DFT results

At the r2SCAN+rVV10 level, TiSn2Se6 (C2/m) (-3% biaxial strain in the (001) plane) shows a D(E) averaged from about 0.2 eV below to about 0.2 eV above EF of 0.189 states/eV per atom.

According to r2SCAN meta-GGA, MoCu2Al (P2/m) has a D(E) averaged from about 0.2 eV below to about 0.2 eV above EF of 0.468 states/eV per atom, an average band velocity magnitude at EF of 3.850 10⁵ m/s, an unscreened plasma energy averaged over polarisation directions of 4.697 eV and an orientationally averaged ρλ figure of merit of 12.54 10⁻¹⁶ Ω m².

According to TPSS, hexagonal YSi2 (ε_[0001] = +0.8%, uniaxial) has a D(E) averaged from about 0.2 eV below to about 0.2 eV above EF of 0.569 states/eV per atom and an average band velocity magnitude at EF of 7.167 10⁵ m/s.

According to DFT-LDA, Sc3CoAl3Ge2 (P-62m) has a D(E) averaged from about 0.2 eV below to about 0.2 eV above EF of 0.319 states/eV per atom.

According to DFT-LDA, TiNb2Si2C5 (P3m1) has a D(E) averaged from about 0.2 eV below to about 0.2 eV above EF of 0.378 states/eV per atom.

At the DFT-LDA level, MgY3O (Pmmm) shows a D(E) averaged from about 0.2 eV below to about 0.2 eV above EF of 0.834 states/eV per atom.

At the DFT (PBEsol) level, BaCaZnMg (F-43m) shows a D(E) averaged from about 0.2 eV below to about 0.2 eV above EF of 0.855 states/eV per atom, an average band velocity magnitude at EF of 3.467 10⁵ m/s, an arithmetic mean of the Voigt and Reuss shear moduli of 12.45 GPa, a VRH Young's modulus of 31.87 GPa, a stiffness matrix element C11 of 35.69 GPa and a stiffness matrix element C12 of 18.33 GPa.

At the r2SCAN meta-GGA level, Ta4GaSiN2 (P-6m2) shows a D(E) averaged from about 0.2 eV below to about 0.2 eV above EF of 0.369 states/eV per atom.

In the lab, unstrained MnAlGe (P4/nmm) shows an ordered moment of 1.4 μB (powder, for Mn, neutron diffraction). According to DFT (PBEsol), C38-type MnAlGe (under biaxial strain of +2% in the (110) plane) has a D(E) averaged from about 0.2 eV below to about 0.2 eV above EF of 0.578 states/eV per atom, a spin polarization P close to the Fermi level of -29.37 %, a largest on-site spin moment of 1.940 Bohr magnetons, an E_strained − E_unstrained of 10.19 meV/atom and a half-trace of the in-plane stress tensor (compression negative) of 5.414 GPa.

At the HSE06 hybrid DFT level, L12 NbRu3 (ε_[001] = +1%, uniaxial) shows a D(E) averaged from about 0.2 eV below to about 0.2 eV above EF of 0.888 states/eV per atom, an average band velocity magnitude at EF of 6.026 10⁵ m/s, an E_strained − E_unstrained of 1.208 meV/atom and an axial stress under uniaxial loading (tensile positive) of 2.593 GPa.

At the TASK level, Hf3S2Se3Te (P3m1) (-2.4% biaxial strain in the (0001) plane, other dimensions held) shows a D(E) averaged from about 0.2 eV below to about 0.2 eV above EF of 0.148 states/eV per atom.

At the HSE06 hybrid DFT level, ZrMo5Ge2 (P-4m2) shows a D(E) averaged from about 0.2 eV below to about 0.2 eV above EF of 0.391 states/eV per atom.